Computed values

## NiMn (P-6m2)
PBEsol results
remark: doubtful
ΔH_f: 0.04 eV per atom

## GaAlSbAs (No. 8), superlattice, 4/4 stacking
PBEsol results
ΔH_f: -0.22 eV per atom

## AgAuCuIn (No. 25), superlattice, 1/1 stacking
MACE-MPA-0 (machine-learned potential) results
ΔH_f: 0.00 eV per atom

## L10 NiPd (No. 123), superlattice, 1/1 stacking
PBE results
ΔH_f: 0.03 eV per atom

## Sn4S4Se3Te (No. 156)
r2SCAN+rVV10 results
remark: doubtful: it includes the strain energy of another functional's geometry
ΔH_f: -0.45 eV per atom

## Li2CuHgSb2 (No. 156), superlattice, 1/1 stacking
PBEsol results
ΔH_f: -0.30 eV per atom

## HgZnSSe (P3m1)
PBEsol results
ΔH_f: -0.43 eV per atom

## Al2SbBi (P-4m2)
PBEsol results
ΔH_f: 0.00 eV per atom

## A15 V3Si (No. 223)
PBE results
remark: doubtful: it includes the strain energy of another functional's geometry
ΔH_f: -0.46 eV per atom
observed: formation enthalpy -186 kJ/mol

## RbO (No. 71)
PBE+D3(BJ) results
remark: doubtful: it includes the strain energy of another functional's geometry
ΔH_f: -1.07 eV per atom
observed: formation enthalpy -472 kJ/mol for Rb2O2 (298 K)

## HfZrC2 (P-6m2)
PBE results
ΔH_f: -0.78 eV per atom

## Cd3HgSeSTe2 (P3m1), 1 + 1 superlattice
LDA results
ΔH_f: -0.38 eV per atom

## SnO2, sheet
r2SCAN+D3(BJ) results
remark: doubtful: it includes the strain energy of another functional's geometry
ΔH_f: -1.63 eV per atom

## PtAg4 (R-3m)
LAK results
remark: doubtful: it includes the strain energy of another functional's geometry
ΔH_f: 0.07 eV per atom

## La2ScAlO6 (No. 123), superlattice, 1/1 stacking
PBE results
ΔH_f: -3.31 eV per atom

## Zn6SSe5 (No. 8)
PET-MAD-S 1.6 (machine-learned potential) results
ΔH_f: -0.89 eV per atom

## Mn2CuCoSn2 (No. 187)
PET-OMat-S (machine-learned potential) results
ΔH_f: 0.04 eV per atom

## HgZnSeTe (Pmm2)
PBE results
ΔH_f: -0.35 eV per atom

## Au2AgIn (No. 25)
r2SCAN results
remark: doubtful: it includes the strain energy of another functional's geometry
ΔH_f: -0.14 eV per atom

## Sn2TeSSe2 (P2/m), 2 + 2 superlattice
PBE+D3(BJ) results
ΔH_f: -0.31 eV per atom

## HfZr3N4 (Cmmm)
LDA results
remark: doubtful: it includes the strain energy of another functional's geometry
ΔH_f: -2.17 eV per atom

## Be2YNbSiGe (No. 156), superlattice, 1/1 stacking
r2SCAN results
ΔH_f: -0.57 eV per atom

## InS, sheet
SevenNet-0+D3(BJ) (machine-learned potential) results
ΔH_f: -0.54 eV per atom

## KLaHf2O6 (No. 123)
MACE-MPA-0+D3(BJ) (machine-learned potential) results
ΔH_f: -3.54 eV per atom